w-InN / DFT (PBE) (remark: doubtful) / GH: 51.44 GPa / Young's modulus E in the Hill approximation: 135.1 GPa / stiffness matrix element C11: 195.4 GPa / stiffness matrix element C12: 92.37 GPa / stiffness matrix element C13: 75.27 GPa / stiffness matrix element C33: 204.9 GPa; vs measured: C12 104 GPa (wurtzite, 300 K); InN (P63mc): C11 225 GPa (film, grazing-incidence inelastic x-ray scattering), C13 108 GPa (film, grazing-incidence inelastic x-ray scattering), C33 265 GPa (film, grazing-incidence inelastic x-ray scattering)
tetragonal Au2GeS4Zn (space group I-42m, #121), under 1.5 GPa pressure / DFT (PBE) / mean atomic volume: 21 Å^3/atom
monoclinic Ge2SSe (space group P2_1/m, #11) / TASK / calculated E_gap: 1.5 eV; vs measured: Ge2SSe (alloy, Pnma): band gap 1.38 eV (polarised absorption and photoreflectance)
Pt2GeSi (space group P21/m), +0.5% biaxial strain in the (001) plane / DFT (PBEsol) / near-Fermi-level density of states (DOS, window half-width ≈ 0.2 eV): 0.248 states/eV per atom / energy difference ΔE with respect to the unstrained lattice: 0.507 meV atom⁻¹ / mean in-plane stress σ∥ (positive = tensile): 1.294 GPa
cubic Fe (space group Im-3m, #229), biaxial ε∥ = -0.8%, (001) plane / EAM (force field) / mean atomic volume: 12 Å^3/atom; vs measured: unstrained Fe (Im-3m): volume 11.73 Å³/atom (diffraction)
tetragonal AlBi2O6Sc (space group P4/mmm, #123) / DFT (PBE) (remark: doubtful) / hole effective mass (harmonic mean over directions): 1.491 m_0
chalcopyrite AgInS2 (space group I-42d), -3% biaxial strain in the (110) plane / HSE06@PBE / calculated minimum direct band gap: 1.436 eV; vs measured: unstrained AgInS2 (chalcopyrite, I-42d): band gap 1.87 eV (300 K)
orthorhombic BiO6Pb2Ta (space group Pmm2, #25) / DFT (PBE) (remark: doubtful: it includes the strain energy of another functional's geometry) / formation energy from the elements: -1.7 eV atom⁻¹
Th (space group Fm-3m), started as I4/mmm / r2SCAN meta-GGA / stiffness matrix element C44: 61.68 GPa / isotropic Poisson ratio (VRH): 0.193 / polycrystalline longitudinal sound velocity: 3.018 km/s / isotropic aggregate VS: 1.862 km/s / Debye temperature (elastic): 192.6 K; vs measured: C44 47.8 GPa (single crystal, 300 K, ultrasonic resonance and pulse-echo), Poisson's ratio 0.27 (polycrystal, 295 K), longitudinal speed of sound 2850 m/s (fcc), transverse speed of sound 1.56 km/s (polycrystal, 293 K), Debye temperature 163 K (0 K, from elastic constants)
Cd2HgS3 (space group P3m1), -1% biaxial strain in the (0001) plane / DFT (PBE) / lowest zone-center optical phonon frequency (negative if imaginary): 28.14 cm-1
tetragonal Al6TiW (space group P4/mmm, #123) / r2SCAN meta-GGA / N(EF): 0.278 states/eV per atom
C15 HfW2 / SCAN (remark: doubtful: it includes the strain energy of another functional's geometry) / formation energy from the elements: -0.2 eV atom⁻¹
cubic Ca3F8Sr (space group Pm-3m, #221), under uniaxial strain of +3% in the [111] direction / DFT (PBEsol) / static relative permittivity: 8
rhombohedral CdCuO2 (space group R3m, #160) / SevenNet-l3i5 (machine-learned potential) / B0: 104 GPa
orthorhombic GaO6Y3 (space group Cmc2_1, #36) / DFT (PBEsol) / first-shell Ga bond distance (max.): 1.878 Å
Ni2O4Zn spinel, biaxial ε∥ = +1.2%, (111) plane / MACE-MPA-0 (machine-learned potential) / mean atomic volume: 10 Å^3/atom